formula; space group; system; expt.; theory; remark; result
triclinic ordered CuIn0.5Al0.5S0.5Se1.5; No. 1; Cu_{Al} (q = 0) defect, simulation box of 40 atoms; -; optPBE-vdW; doubtful; calculated widest gap near the Fermi level 0.410 eV
trigonal NaLiSiH6; No. 149; Na_{Li} (q = 0) defect, simulation box of 72 atoms; -; DFT (PBEsol); -; "calculated widest gap near the Fermi level 2.008 eV; calculated gap between filled and empty levels 2.008 eV"
WZ InAs; -; -; InAs (wurtzite, P63mc): band gap = 0.44 eV (nanostructure, 300 K, polarized photocurrent spectroscopy); B3LYP; -; "calculated widest gap near the Fermi level 0.316 eV; calculated gap between filled and empty levels 0.316 eV"
In3Al2P4Sb; Cm; neutral In-on-Al antisite (next to 3 P and 1 Sb), 30-atom cell; -; HSE06 hybrid DFT; -; "calculated widest gap near the Fermi level 1.080 eV; calculated gap between filled and empty levels 1.080 eV"
hexagonal SrTa4O11; No. 182; -; -; TASK; -; "calculated widest gap near the Fermi level 4.610 eV; calculated gap between filled and empty levels 4.610 eV"
3C-SiC; -; Pt_{Si} defect, 1 in every 16 substituted; undoped SiC (β (cubic, diamond-type), F-43m): band gap = 2.2 eV; r2SCAN+rVV10; -; "calculated widest gap near the Fermi level 1.194 eV; calculated gap between filled and empty levels 0.000 eV"
monoclinic In5AlP6; No. 5; P_{i} (q = 0) defect, simulation box of 36 atoms; -; r2SCAN meta-GGA; -; "calculated widest gap near the Fermi level 0.490 eV; calculated gap between filled and empty levels 0.490 eV"
orthorhombic Cs2Pt2NiSe4; No. 69; Cu_{i} (q = 0) defect, simulation box of 36 atoms; -; HSE06 hybrid DFT; -; "calculated widest gap near the Fermi level 1.419 eV; calculated gap between filled and empty levels 0.000 eV"
rhombohedral Ba2PI; No. 166; Va_{P} (q = 0) defect, simulation box of 28 atoms; -; r2SCAN+D4; -; "calculated widest gap near the Fermi level 1.114 eV; calculated gap between filled and empty levels 0.000 eV"
rhombohedral Mg3MoO6; No. 146; Va_{Mg} (q = 0) defect (site 3 of 3), simulation box of 70 atoms; -; HSE06 hybrid DFT; -; "calculated widest gap near the Fermi level 3.196 eV; calculated gap between filled and empty levels 0.243 eV; net spin moment of the cell 2 μB; largest spin moment on one atom 0.326 μB"
orthorhombic In2GaAl3Sb6; No. 25; Ga_{In} (q = 0) defect, simulation box of 48 atoms; -; DD-RSH-CAM; -; "calculated widest gap near the Fermi level 1.077 eV; calculated gap between filled and empty levels 1.077 eV"
MgHgSn2P4; I-4; -; -; revTPSS; -; "calculated widest gap near the Fermi level 0.722 eV; calculated gap between filled and empty levels 0.722 eV"
tetragonal Ga2Se3; No. 109; -; Ga2Se3 (β, Cc): band gap = 2.04 eV (77 K, indirect, electroabsorption); HSE06 hybrid DFT; -; "calculated widest gap near the Fermi level 2.763 eV; calculated gap between filled and empty levels 2.763 eV"
monoclinic ordered In0.75Al0.25P0.25As0.75; No. 6; In_{i} (q = 0) defect, simulation box of 32 atoms; -; mBEEF; -; "calculated widest gap near the Fermi level 0.337 eV; calculated gap between filled and empty levels 0.000 eV"
rhombohedral ordered Cd0.5Zn0.5Te; No. 160; Cu_{Zn} defect, -3% equibiaxial strain in (0001) ∥ cubic {111}, replacing 1 in every 7; -; vdW-DF-C09; -; "calculated widest gap near the Fermi level 0.809 eV; calculated gap between filled and empty levels 0.000 eV"
monoclinic ordered Cd0.75Zn0.25S0.75Te0.25; No. 8; Mn_{Zn} defect, 1 in every 4 substituted; -; HSE06 hybrid DFT; -; "calculated widest gap near the Fermi level 1.221 eV; calculated gap between filled and empty levels 1.221 eV; net spin moment of the cell 5 μB; largest spin moment on one atom 4.507 μB"
lime (CaO); -; As_{O} defect, 1 in every 16 substituted; undoped CaO (rock-salt, Fm-3m): band gap = 7.09 eV; DD-PBE0; -; "calculated widest gap near the Fermi level 3.643 eV; calculated gap between filled and empty levels 0.000 eV; net spin moment of the cell 1 μB; largest spin moment on one atom 0.377 μB"
monoclinic Zn6S3Se2Te; No. 8; Va_{S} (q = 0) defect (site 1 of 3), simulation box of 36 atoms; -; r2SCAN meta-GGA; -; "calculated widest gap near the Fermi level 1.652 eV; calculated gap between filled and empty levels 1.652 eV"
monoclinic GeSi2N4; No. 11; -; -; evGW@r2SCAN; -; "calculated widest gap near the Fermi level 6.123 eV; calculated gap between filled and empty levels 6.123 eV"
coesite (SiO2); -; -; SiO2 (amorphous, fused silica): band gap = 9.0 eV (298 K); M08-HX; -; "calculated widest gap near the Fermi level 10.44 eV; calculated gap between filled and empty levels 10.44 eV"
orthorhombic ordered Cs2AuAs0.5Sb0.5; No. 38; As_{Sb} (q = 0) defect, simulation box of 32 atoms; -; HSE06 hybrid DFT; -; "calculated widest gap near the Fermi level 1.568 eV; calculated gap between filled and empty levels 1.568 eV"
monoclinic ordered Cd0.5Zn0.5S0.5Se0.5; No. 6; -; Cd0.5Zn0.5S0.5Se0.5 (wurtzite, P63mc): band gap = 2.43 eV (film, 300 K, optical transmission); HSE06 hybrid DFT; -; "calculated widest gap near the Fermi level 1.807 eV; calculated gap between filled and empty levels 1.807 eV"
In4AlP3As2; Imm2; neutral P vacancy (next to 2 Al and 2 In), 30-atom cell; -; DFT (PBEsol); doubtful: it relaxed to a cell whose proportions differ from the given one's by over 8%; "calculated widest gap near the Fermi level 0.329 eV; calculated gap between filled and empty levels 0.000 eV"
rhombohedral KBS2; No. 167; Na_{K} defect, 1 in every 6 substituted; -; r2SCAN+rVV10; -; "calculated widest gap near the Fermi level 3.088 eV; calculated gap between filled and empty levels 3.088 eV"